TiWSi2 (Pmc2_1), +0.75% uniaxial strain along [010] | DFT (r2SCAN) | longest distance from W to its first shell of neighbours: 2.609 Å | mean transverse strain: -0.222 %
Ru3CoHf2Si4 (C222) | PET-OMat-S (machine-learned potential) | shear modulus (Hill average): 78.53 GPa | Young's modulus (Hill average): 207.4 GPa
rock-salt chromium nitride | SCAN (remark: not the ground state; doubtful; without LO-TO splitting) | highest zone-center phonon: 201 cm-1 [observed: CrN (Fm-3m): highest zone-centre phonon 403 cm⁻¹ (film, 300 K, far-infrared ellipsometry)]
Sn2CdMgO6 (R3), +0.75% biaxial strain in the (10-10) plane | SevenNet-0 (machine-learned potential) | volume: 12.7 Å³/atom
β-quartz silica | non-SCC DFTB (tight binding) (remark: without LO-TO splitting) | highest zone-center phonon: 1212 cm-1 [observed: SiO2 (rutile (stishovite), P42/mnm): highest zone-centre phonon 967 cm⁻¹ (Raman scattering)]
TiNiSi2 (P4/mmm), +1.5% biaxial strain in the (010) plane, other dimensions held | SevenNet-l3i5 (machine-learned potential) | energy relative to the unstrained cell: 4.975 meV/atom | mean in-plane stress, positive in tension: 3.973 GPa
WMoS4 (P-6m2), at 1.5 GPa | GFN1-xTB (tight binding) | volume: 16.9 Å³/atom
CdSiO3 (cadmium metasilicate) (Pmn2_1), at 2 GPa | hybrid DFT (HSE06) | calculated band gap: 3.38 eV [observed: CdSiO3 (P21/c) at ambient pressure: band gap 5.1 eV (powder, 10 K, synchrotron UV-VUV luminescence excitation edge)]
cubic SrTiO3 (Pm-3m), +1% uniaxial strain along [111] | hybrid DFT (HSE06) | calculated band gap: 3.39 eV [observed: unstrained SrTiO3 (Pm-3m): band gap 3.2 eV (bulk)]
NiCoGeSi (Pmm2), +2.4% biaxial strain in the (010) plane | PET-OMat-S (machine-learned potential) (remark: doubtful: it relaxed to a cell whose proportions differ from the given one's by over 8%) | energy relative to the unstrained cell: 5.252 meV/atom | mean in-plane stress, positive in tension: 2.861 GPa
GeZrTi2O8 (Imm2), on the lattice of HfZrTi2O8 | DFT-PBE | calculated smallest direct gap: 1.284 eV
beta-tin silicon, +2.4% uniaxial strain along [110] | DFT (r2SCAN) (remark: without LO-TO splitting) | highest zone-center phonon: 304 cm-1 [observed: unstrained Si (diamond cubic, Fd-3m): highest zone-centre phonon 520 cm⁻¹ (single crystal, micro-Raman)]
SnPbRb2I6 (P4/mmm), on the lattice of Cs2PbSnI6 | DFT-PBE | mean distance to the nearest neighbour: 3.419 Å | mean distance from the Rb site to its 12 nearest neighbours: 4.495 Å
In4SeS3 (P1), -0.75% biaxial strain in the (001) plane | r2SCAN+D3(BJ) | calculated smallest direct gap: 1.937 eV
zinc-blende cadmium telluride (F-43m), on the lattice of HgTe | DFT (r2SCAN) | calculated smallest direct gap: 1.121 eV [observed: unstrained CdTe (sphalerite, F-43m): band gap 1.5 eV (at Γ)]
SnFe4Ti2C (P4/mmm), at 5 GPa | SevenNet-l3i5 (machine-learned potential) (remark: doubtful: it relaxed to a cell whose proportions differ from the given one's by over 8%; without LO-TO splitting) | highest zone-center phonon: 308 cm-1
SiGe (Ama2), -2% uniaxial strain along [010] | MACE-MPA-0 (machine-learned potential) | lowest optical phonon at the zone centre (negative if imaginary): 84.39 cm⁻¹
ZnPb2Te3 (I4/mmm) | DFT (r2SCAN) | formation energy: -0.35 eV/atom
MnRhPdSn (F-43m), at 15 GPa | WC | magnetic moment: 1.04 μB/atom
GeZrN2 (P-6m2) | PW91 (remark: doubtful) | density of states within about 0.2 eV of the Fermi level: 0.228 states/eV per atom
HgCd2BeTe4 (Pm), +0.75% biaxial strain in the (010) plane | DFT-PBE | longest distance from Hg to its first shell of neighbours: 2.884 Å | strain normal to the (010) plane: -0.598 %
BiYTe3 (R3m), -0.8% biaxial strain in the (0001) plane | MACE-MPA-0+D3(BJ) (machine-learned potential) | volume: 32.9 Å³/atom
Ga3PAsSb (Imm2) | PET-MAD-S 1.6 (machine-learned potential) | formation energy: -0.35 eV/atom
NbHfN2 (Cm), +1% biaxial strain in the (001) plane | DFT-PBEsol | density of states within about 0.4 eV of the Fermi level: 0.345 states/eV per atom | energy relative to the unstrained cell: 4.122 meV/atom | mean in-plane stress, positive in tension: 6.152 GPa